DFT results

When the (100) surface of Fr2VOF5 (I4mm) (6.3 Å film) is calculated with HISS+SOC, the electron affinity (EA) is 3.6 eV.

When Nb$_{3}$TaAs$_{2}$P$_{2}$ (Cm, #8) is calculated with PET-OMat-S (machine-learned potential), the shear modulus (VRH average) is 98.38 GPa, the Young's modulus (Voigt–Reuss–Hill average) is 248.8 GPa, the VRH Poisson's ratio is 0.265, the speed of sound (longitudinal, polycrystalline) is 6.116 km/s, the S-wave velocity of the polycrystalline material is 3.460 km/s and the Debye temperature Θ$_{D}$ from the average sound velocity is 445.9 K.

We ran DFT-PBEsol on the (001) surface of K2NiF4 (I4/mmm) (19.4 Å film) (remark: not the ground state) and found that its magnetic moment per atom is 0.3 μB per atom.

When GaZn$_{3}$Y$_{4}$ (R$\bar{3}$m, #166) is calculated with PBEsol+U, the DOS within ~0.4 eV of E$_{F}$ is 0.821 states/eV per atom.

When the (100) surface of YbNi2Ge2 (I4/mmm) (6.0 Å film) is calculated with DFT-HSE06 (remark: doubtful: it includes the strain energy of another functional's geometry), the surface formation energy is 1.3 J m-2.

When the (110) Bi$_{5}$Ga$_{2}$Ba$_{5}$ surface (C2/m, #12) (9.0 Å thick film) is calculated with DFT-PBEsol, the DOS within ~0.2 eV of E$_{F}$ is 0.353 states/eV per atom.

When the point defect $\mathrm{Pt_{Ir}}$ (site 1 of 3) in AlIr$_{5}$ (Cmmm, #65) (site fraction 1/30) is calculated with optB88-vdW (remark: doubtful: it includes the strain energy of another functional's geometry), the substitution energy E$_{sub}$ is -0.2 eV.

When the (100) TaBa$_{2}$S$_{2}$Se$_{2}$ surface (I4/mmm, #139) (11.9 Å thick film) is calculated with v2-sregTM, the calculated electronic band gap is 0.0 eV.

When SnZr$_{3}$N (Cmcm, #63) is calculated with DFT (LDA), the DOS within ~0.2 eV of E$_{F}$ is 0.460 states/eV per atom.

We ran WC on the point defect $\mathrm{Nb_{Ta}}$ in L10 IrTa (25% Nb-doped) and found that its DOS within ~0.4 eV of E$_{F}$ is 0.776 states/eV per atom.

When IrF4 (Fdd2) is measured, a = 9.25 Å (296 K, X-ray powder diffraction, on the paper's own axes). We ran DFT-HSE06 on IrF4 (Fdd2) and found that its cell parameter a is 9.278 Å, its lattice parameter b is 9.640 Å, its unit cell dimension c is 6.031 Å, its mass per unit volume is 6.606 g/cm³, its mean nearest-neighbour distance is 1.902 Å and its minimum interatomic distance is 1.840 Å.

We ran PBE0 on Ga$_{4}$BAs$_{3}$Sb$_{2}$ (Cm, #8) and found that its calculated maximum gap around the Fermi energy is 1.649 eV and its calculated highest occupied to lowest unoccupied eigenvalue gap is 1.649 eV.

When the (11$\bar{2}$0) TaHfSi$_{2}$C$_{4}$ surface (P3m1, #156) (8.1 Å thick film) is calculated with PET-OMat-S (machine-learned potential), the surface formation energy is 1.6 J m-2.

We ran DFT-HSE06 on the (110) surface of Ru4PdSi5 (P4/mmm) (4.1 Å film) (remark: doubtful) and found that its DOS within ~0.2 eV of E$_{F}$ is 0.341 states/eV per atom.

When the (110) BiCuBa surface (I4$_{1}$md, #109) (8.3 Å thick film) is calculated with MACE-MPA-0 (machine-learned potential), the surface formation energy is 0.5 J m-2.

When MgNiP2O7 (C2) is calculated with r²SCAN-L, the maximum local spin moment is 1.688 μB.